DFT results

GGA-PBEsol gives a Fe_Cu center (6-fold site) in rhombohedral Co3Cu3S8 (R-3m) (1 of 6 replaced) an electronic DOS in a window of about ±0.4 eV centered on the Fermi energy of 0.597 states/eV per atom, a spin polarization near the Fermi level of -11.52 %, a net spin magnetic moment per cell of 1.417 Bohr magnetons and a maximum local spin moment of 1.090 Bohr magnetons.
GGA-PBEsol gives monoclinic AlGeSc (100) (C2/m) (t_film = 8.2 Å) an electron work function of 3.32 eV.
HLE16 gives a (001)-oriented film of BiCuO3 (thickness ≈ 13 Å, indices referred to the ordered cell, Sb substituted for the outermost Bi) an ionization potential of 7.66 eV.
HSE gives a neutral V_Sn center (site 2 of 2) in orthorhombic Ge2Si2Sn (Imm2) (relative to the pure elements, supercell of 30 atoms) (remark: doubtful: it includes the strain energy of another functional's geometry) a ΔE_f of 3.12 eV.
r²SCAN gives a neutral V_Cl center in trigonal BiCl6MgRb (P312) (relative to the pure elements, supercell of 27 atoms) a ΔE_f of 3.03 eV.
HISS gives orthorhombic Al2AsSb (010) (Pmc2_1) (t_film = 14.4 Å) a computed energy band gap of 1.54 eV.
TASK gives tetragonal Ca2InNi4Si3 (P-4m2) an electronic DOS in a window of about ±0.4 eV centered on the Fermi energy of 0.527 states/eV per atom.
r²SCAN gives an Al_Mn center in tetragonal MnSe (I-4m2) (1 of 16 replaced) (remark: doubtful: the moment doesn't fit the electron count, so bands are partly filled on this k-mesh) a computed largest spacing between adjacent energy levels near the Fermi level of 2.152 eV and a computed energy of the lowest unoccupied state relative to the highest occupied state of 0.000 eV. Experiment gives undoped MnSe (NaCl type, Fm-3m) a band gap of 2.5 eV.
HSE gives monoclinic Ga2Ru8Ta5Zr (P2/m) an electronic DOS in a window of about ±0.4 eV centered on the Fermi energy of 0.508 states/eV per atom.
HSE12s predicts that the (100) surface of ZrInTe (I4/mmm) (6.0 Å film) (remark: doubtful) has an electronic DOS in a window of about ±0.2 eV centered on the Fermi energy of 0.619 states/eV per atom.
HISS gives tetragonal Ba2CuGe2O7 (100) (P-42_1m) (t_film = 4.2 Å) an ionization potential of 6.65 eV.
HSE predicts that a neutral Ti_i center in monoclinic Te8Ti5 (C2/m) (Te-rich case, periodic cell with 26 atoms) (remark: doubtful: it includes the strain energy of another functional's geometry) has a ΔE_f of 1.87 eV.
HSE predicts that the (11-20) surface of MgTi4InN2 (P-6m2) (6.1 Å film) has an electron work function of 3.28 eV.
r2SCAN+D3(BJ) predicts that a neutral Se_Te center (site 4 of 4) in trigonal In8SSe3Te4 (P3m1) (relative to the pure elements, supercell of 48 atoms) (remark: doubtful: it includes the strain energy of another functional's geometry) has a ΔE_f of -0.39 eV.
HISS predicts that Ag substituting for In in Ta3In (Pm-3n) (1 in 8) has an electronic DOS in a window of about ±0.4 eV centered on the Fermi energy of 0.856 states/eV per atom.
HISS predicts that monoclinic PtS3Se7Sn4 (Cm) has a computed minimum direct band gap of 1.887 eV.
GGA-PBEsol gives a neutral V_Te center (site 4 of 4) in hexagonal SnTe8Zr3 (P6_3mc) (periodic cell with 24 atoms) a mean outward relaxation of the nearest neighbours around the defect of -0.275 angstrom and a largest displacement magnitude among host-lattice atoms of 1.164 angstrom.
r2SCAN+D3(BJ) predicts that an Y_La center in rhombohedral I2La2Sn (R-3m) (1 of 14 replaced) has an energy of substitution of 0.28 eV.
optB88-vdW gives monoclinic Hg3Te5Zn2 (100) (C2) (t_film = 15.0 Å) an ionization potential of 5.33 eV.
GAM predicts that monoclinic NbO4Sc (C2/c) (remark: doubtful: it includes the strain energy of another functional's geometry) has a heat of formation of -2.62 eV atom⁻¹.
GGA-PBEsol gives tetragonal Ba2InO4 (001) (I4/mmm) (t_film = 13.1 Å) an electronic DOS in a window of about ±0.2 eV centered on the Fermi energy of 1.220 states/eV per atom.
r²SCAN gives rhombohedral Cd5S2Se3 (R3m) a computed minimum direct band gap of 1.063 eV.
PBEsol+DMFT gives tetragonal CoInMg3 (P4/mmm) a largest screened d-shell local moment in the paramagnetic phase of 0.208 Bohr magnetons, a largest instantaneous d-shell magnetic moment of 1.231 Bohr magnetons and an effective mass enhancement of 1.325.
mBEEF predicts that trigonal BaSi2 (P-3m1) has an average volume per atom of 25.4 Å^3/atom. Experiment gives BaSi2 (P-3m1) a volume of 25.20 Å³/atom (diffraction).